PBEsol ΔSCF, scaled to measurement predicts that Cs2NaLuF6 (Fm-3m) has an estimated energy of Ce³⁺'s lowest 4f-5d absorption of 4.06 eV. PBEsol ΔSCF, scaled to measurement gives lanthanum lutetium oxide (R3c) an estimated energy of Ce³⁺'s lowest 4f-5d absorption of 3.72 eV.